First-principles data

In experiments on Pt3Ga (P4/mbm), the volume is 14.76 Å³/atom (diffraction). L12 Pt3Ga (Pm-3m) was studied in PET-OMat-S (machine-learned potential), where its mean atomic volume equals 15 Å3/atom. Within r2SCAN, orthorhombic NbTa2Ti3Ge4 (Amm2) (+2% biaxial strain in the (001) plane) is found to have a mean atomic volume of 17 Å3/atom. When unstrained MnS2 (Pa-3) is measured, the volume is 18.76 Å³/atom (diffraction). MnS2 (P63mc) (-2.4% biaxial strain in the (0001) plane) was studied in r2SCAN+rVV10, where its mean atomic volume equals 18 Å3/atom. cubic FeRuBa2O6 (Fm-3m) was studied in PET-OMat-S (machine-learned potential), where its mean atomic volume equals 13 Å3/atom. tetragonal In4N2AsSb (P-4m2) was studied in r2SCAN, where its mean atomic volume equals 23 Å3/atom. tetragonal Al2Ni4Ir2C (P4/mmm) was studied in PBEsol, where its mean atomic volume equals 12 Å3/atom. hexagonal Al6Ga2Mn (P-62m) (-1% uniaxial strain along [0001]) was studied in r2SCAN+rVV10, where its mean atomic volume equals 15 Å3/atom. orthorhombic Ni3Pt2CoFe2 (Pmmm) (at 4 GPa) was studied in SevenNet-0 (machine-learned potential), where its mean atomic volume equals 12 Å3/atom.